First-principles data

When the (100) surface of Ir2CoNi [I-4m2] (7.2 Å film) is calculated with r2SCAN meta-GGA, the computed band-gap energy is 0.0 eV.
We ran optPBE-vdW on Zr₃TaSi₄C₈ [P1] and found that its density of electronic states g(E) within roughly 0.4 eV on either side of the Fermi level is 0.194 states/eV per atom.
We ran HSE06 hybrid DFT on ordered AgZnAl₀.₇₅Ga₀.₂₅Te₃ [P1] and found that its computed band-gap energy is 1.3 eV.
When ruthenium replacing bismuth in Bi₂Si₃O₉ [P6₃/m] (1 out of 4) is calculated with vdW-DF-cx, the net spin magnetisation per cell is 1 μB and the largest atomic spin magnetic moment is 0.776 μB.
We ran HSE06 hybrid DFT on the neutral selenium self-interstitial in Y₄AsSe₃ [Cmmm] (32-site supercell) and found that its density of electronic states g(E) within roughly 0.4 eV on either side of the Fermi level is 0.313 states/eV per atom.
We ran DFT (PBEsol) on tungsten replacing titanium (next to 6 C) in Ti₈In₂C₃N₃ [P3̄m1] (12.5% W doping) and found that its density of electronic states g(E) within roughly 0.4 eV on either side of the Fermi level is 0.401 states/eV per atom.
We ran r2SCAN meta-GGA on Ca₂HfIr₃ [P6₃/mmc] and found that its unit-cell edge length a is 5.709 Å, its unit-cell parameter c is 8.159 Å, its density is 12.05 g/cm3, its average distance from each atom to its closest neighbor is 2.769 Å and its shortest nearest-neighbor distance is 2.682 Å.
When honeycomb layered Na₃SbCo₂O₆(010) surface (t_film = 13.6 Å) is calculated with HISS, the computed band-gap energy is 4.1 eV.
Measurements on LaVO4 (P21/c) find an optical gap of 3.4 eV (roughly, from a Tauc plot that assumes an indirect gap, at room temperature, by diffuse reflectance, on a polycrystal). When LaVO4 [P21/c] is calculated with HSE06 hybrid DFT, the computed largest energy gap near the Fermi level is 5.133 eV and the computed occupied-unoccupied gap is 5.133 eV.
We ran HSE06 hybrid DFT on the neutral nitrogen interstitial in PdCu₃ [P6₃/mmc] (supercell size: 24 atoms, chemical potential limit: Pd-rich) (remark: doubtful: it includes the strain energy of another functional's geometry) and found that its ΔEf is 2.2 eV.
When the neutral cadmium self-interstitial in Cd₂HgO₃ [Cm] (30-site supercell) is calculated with r2SCAN meta-GGA, the computed largest energy gap near the Fermi level is 0.802 eV and the computed occupied-unoccupied gap is 0.802 eV.
We ran DFT (PBEsol) on FeCu₂In₄ [Fmmm] and found that its magnetization M is 0.2 μ_B/atom.